Mg₂GeS₄ (space group Pnma, orthorhombic) by r2SCANh -> volume 20 Å³ per atom
gallium telluride (Ga₂Te₃) (space group Cmcm, orthorhombic) by r2SCAN+rVV10 -> volume 33 Å³ per atom
MgNiAl₄ intermetallic (space group I4/mcm, tetragonal), spin polarisation off by r²SCAN -> volume 16 Å³ per atom
AlBN2 (space group P21) by r²SCAN -> volume 9 Å³ per atom
molybdenum antimonide (MoSb) (space group Pnma, orthorhombic) by r2SCAN+rVV10 -> volume 19 Å³ per atom
GeSe (space group R3̄m, rhombohedral), spin polarisation off by r2SCAN+rVV10 -> volume 24 Å³ per atom; vs lab value: GeSe (Pnma): volume 22.57 Å³/atom (diffraction)
Fe2Ti8O19 (space group Amm2) by r2SCAN+U -> volume 11 Å³ per atom
cadmium chromium sulfide (Cd₃Cr₉S₁₆) (space group Cmc2₁, orthorhombic) by r²SCAN -> volume 19 Å³ per atom
Pd₃Ge₂O₅ (space group Cm, monoclinic) by r²SCAN -> volume 11 Å³ per atom
strontium yttrium tin antimonide (SrYSnSb₃) (space group P3m1, trigonal) by r²SCAN -> volume 32 Å³ per atom
Pd₃Au₅ intermetallic (space group P6̄m2, hexagonal) by r²SCAN -> volume 17 Å³ per atom
gold oxide (Au₂O₃) (space group Immm, orthorhombic), spin polarisation off by r²SCAN -> volume 15 Å³ per atom; vs lab value: Au2O3 (Fdd2): volume 12.95 Å³/atom (diffraction)